DFT results

Task: estimate the HISS result for Gd6UO12 [R-3] (remark: doubtful).
Answer: me* 8.64 m₀

Q: What does rev-vdW-DF2 give for TiSnS2Se2 [P-3m1, No. 164]?
A: The density ρ is 4.797 g/cm³, the ⟨dNN⟩ is 2.576 Å, the lattice constant a is 3.613 Å, the lattice parameter c is 11.90 Å and the mean distance between the titanium site and the 6 closest atoms is 2.576 Å.

Q: What does EAM (force field) give for Pt2PdCo3 [P3m1, No. 156]?
A: The V/N is 13.2 A^3/atom.

Task: estimate the r2SCAN+D3(BJ) result for C20H14N2S6 [P21/c, No. 14] (at 3 GPa).
Answer: V/N 10.1 A^3/atom
As measured, C20H14N2S6 (P21/c) at ambient pressure has a volume of 12.11 Å³/atom (271 K, diffraction).

Q: What does PET-OMat-S (machine-learned potential) give for NbB4 [Immm, No. 71] (remark: without LO-TO splitting)?
A: The highest-frequency Γ mode without LO–TO splitting is 779 cm⁻¹.

Q: What does r2SCAN give for Fe2Ir5Si [Pbam, No. 55] (remark: not the ground state)?
A: The density ρ is 16.83 g/cm³, the ⟨dNN⟩ is 2.499 Å, the lattice constant a is 5.263 Å, the unit-cell edge length b is 10.23 Å, the lattice parameter c is 4.034 Å and the d_avg (Ir site to first-shell neighbours) is 2.720 Å.

Q: What does OFR2 give for HfTiCu [P4/nmm, No. 129] (biaxially strained by +1.5% in the (110) plane)?
A: The mean density of states in a window of roughly ±0.2 eV centred on EF is 0.547 states/eV per atom.

Task: estimate the PBEsol result for Re3Ir [Pm-3m, No. 221] (biaxially strained by +1% in the (001) plane).
Answer: mean density of states in a window of roughly ±0.2 eV centred on EF 0.754 states/eV per atom, average Fermi velocity 5.423 10⁵ m/s, strain energy 5.189 meV/atom and mean in-plane normal stress in the tension-positive convention 5.699 GPa

Q: What does rVV10 give for MgIn2Ga [I-4m2, No. 119]?
A: The mean density of states in a window of roughly ±0.2 eV centred on EF is 0.388 states/eV per atom and the average Fermi velocity is 12.45 10⁵ m/s.

Task: estimate the HSE06 result for CaZrSi2O7 [C2, No. 5].
Answer: lattice constant a 6.850 Å, unit-cell edge length b 8.697 Å, lattice parameter c 4.693 Å, density ρ 3.632 g/cm³, ⟨dNN⟩ 1.725 Å and conventional unit cell angle β 101.7 °
Experimentally, it has a = 6.852 Å (single crystal, single-crystal X-ray diffraction, on the paper's own axes) and a density of 3.63 g/cm³ (gittinsite).

Q: What does PBEsol give for Heusler MnNi2Sb [Fm-3m, No. 225]?
A: The mean density of states in a window of roughly ±0.2 eV centred on EF is 0.550 states/eV per atom, the average Fermi velocity is 4.542 10⁵ m/s, the spin polarisation near the Fermi level is -11.16 %, the elastic stiffness constant C11 is 160.6 GPa, the elastic stiffness constant C12 is 160.7 GPa and the elastic stiffness constant C44 is 83.22 GPa.

Q: What does r2SCAN give for Sn2BiTeSe3 [C2, No. 5]?
A: The mean density of states in a window of roughly ±0.4 eV centred on EF is 0.269 states/eV per atom.